Computed values

[r2SCAN+D3(BJ)-ATM+SOC] La3GeS2 [P-3m1, #164]: density of states within about 0.2 eV of the Fermi level = 0.383 states/eV per atom
[MACE-MPA-0 (machine-learned potential)] Ti2W2Ta [I4/mmm, #139]: bulk modulus = 120 GPa
[DFT (PBEsol)] NbTaK2O6 [Imm2, #44], +2% (010) biaxial strain, out-of-plane dimension fixed: static dielectric constant = 66.0 [lab value: KTa0.50Nb0.50O3 (alloy): static permittivity = 290 (at 12.5 GHz, 350 nm film on R-plane sapphire, resonant cavity)]
[PET-OMat-S (machine-learned potential)] Ta2TiCN2 [P3m1, #156]: elastic constant C44 = 100.0 GPa, Poisson's ratio (Hill average) = 0.270, longitudinal speed of sound in a polycrystal = 6.487 km/s, transverse speed of sound in a polycrystal = 3.640 km/s, elastic Debye temperature = 545.0 K
[PBEsol+SOC] WIr2Ni [P4/mmm]: density of states within about 0.2 eV of the Fermi level = 0.999 states/eV per atom
[HSE06 hybrid DFT] NiInBi [P63mc]: formation energy = -0.01 eV per atom
[rVV10] CoTeI [Pmmn, #59], P = 3 GPa: density of states within about 0.2 eV of the Fermi level = 0.585 states/eV per atom
[DFT-LDA] Mn2BaNAs [I4mm, #107]: net magnetic moment = 0.47 μB per atom
[HSEsol] Rh7In [Fm-3m]: lowest optical phonon at the zone centre (negative if imaginary) = 105.4 cm⁻¹
[r2SCAN meta-GGA] marcasite ferrous disulfide: lattice constant a = 4.428 Å, lattice constant b = 5.401 Å, lattice constant c = 3.380 Å, density = 4.928 g/cm³, mean distance to the nearest neighbour = 2.213 Å, shortest distance from S to its first shell of neighbours = 2.205 Å [lab value: a = 4.447, b = 5.429, c = 3.385 Å (marcasite, single crystal, 160 K, Pnnm setting, single-crystal X-ray diffraction, on the paper's own axes), density = 4.9 g/cm³ (marcasite, specific gravity)]
[DFT (PBEsol)] Ga3PAsSb [C222, #21] (remark: doubtful: the gap is so narrow that the bands may be inverted): hole mass (harmonic mean over directions) = 0.061 m_e
[r2SCAN meta-GGA] In5N2PAs2 [R3m, #160]: lattice constant a = 3.960 Å, lattice constant c = 49.35 Å, density = 5.819 g/cm³, mean distance to the nearest neighbour = 2.366 Å, shortest distance from As to its first shell of neighbours = 2.549 Å, longest distance from As to its first shell of neighbours = 2.657 Å
[DFT (PBEsol)] PdTa2 [I4/mcm, #140], in the Ta2Ni lattice: resistivity from phonons at 300 K (in the basal plane) = 65.71 μΩ cm, resistivity from phonons at 300 K (along c) = 41.22 μΩ cm, electron-phonon coupling constant λ = 0.844, electrons' mean free path at 300 K = 2.049 nm
[r2SCAN meta-GGA] Cs5H3F2 [C2/m, #12]: mean distance from the Cs site to its 6 nearest neighbours = 3.102 Å
[WC] chalcopyrite zinc germanium diphosphide [I-42d, #122]: computed smallest direct gap = 1.267 eV [lab value: smallest direct gap = 2.37 eV (chalcopyrite, 300 K, A transition, pseudodirect material)]
[optB88-vdW] ZnPd4La [F-43m, #216]: density of states within about 0.2 eV of the Fermi level = 0.416 states/eV per atom
[DFT (PBEsol)] CaSrNCl [R-3m, #166]: formation energy = -1.58 eV per atom
[r2SCAN meta-GGA] VIn2AsO8 [Amm2, #38]: volume = 13.4 Å³ per atom
[DFT-LDA] VTaNb [Imma, #74] (remark: doubtful: it includes the strain energy of another functional's geometry): energy of mixing from NbV2 and NbTa2 in the Fd-3m structure = 11.82 meV/atom
[r2SCAN meta-GGA] MgHg2STe2 [Cm, #8] (remark: doubtful): mean lattice thermal conductivity at 300 K = 0.663 W/(m K), mean lattice thermal conductivity at 300 K with a single isotope of each element = 0.666 W/(m K)
[HSE06 hybrid DFT] TiPt2Ni [I4/mmm]: density of states within about 0.2 eV of the Fermi level = 0.349 states/eV per atom, mean Fermi velocity = 5.215 10⁵ m/s
[PET-OMat-S (machine-learned potential)] La5Si [Cmmm, #65] (remark: without LO-TO splitting): highest zone-center phonon frequency = 147 cm⁻¹
[HSE06 hybrid DFT] Sn2TiZr5 [I4/mmm, #139]: volume = 21.5 Å³ per atom
[rVV10] ZnMnS2 [P-4m2, #115]: bulk modulus = 30 GPa
[r2SCAN+D3(BJ)-ATM] LiScBa2O4 [P4/mmm, #123]: computed band gap = 2.34 eV
[DFT (PBEsol)] KLaPbSeTe2 [Cmcm, #63]: transverse speed of sound in a polycrystal = 1.059 km/s, elastic Debye temperature = 106.9 K
[r2SCAN meta-GGA] GeSiC [P3m1, #156], P = 6 GPa: change in volume = -4.026 %
[SevenNet-0 (machine-learned potential)] In3NAs2 [P3m1], -1.5% uniaxial strain along [0001]: energy relative to the unstrained cell = 1.168 meV/atom, uniaxial stress, positive in tension = -1.046 GPa
[DFT (PBEsol)] Al2CuMo [P4/mmm, #123]: longitudinal speed of sound in a polycrystal = 6.451 km/s, transverse speed of sound in a polycrystal = 3.503 km/s, elastic Debye temperature = 485.2 K
[HSE06 hybrid DFT] Ag2CuAu3 [C2/m, #12]: volume = 16.7 Å³ per atom
[DFT (PBEsol)] SnAgCuY2 [Amm2, #38], P = 6 GPa (remark: without LO-TO splitting): highest zone-center phonon frequency = 213 cm⁻¹
[AM05] Zn4Au4Y2CaSr [C2/m, #12] (remark: doubtful: it includes the strain energy of another functional's geometry): energy of mixing from SrYAu2Zn2 and CaYAu2Zn2 in the P-3m1 structure = 4.519 meV/atom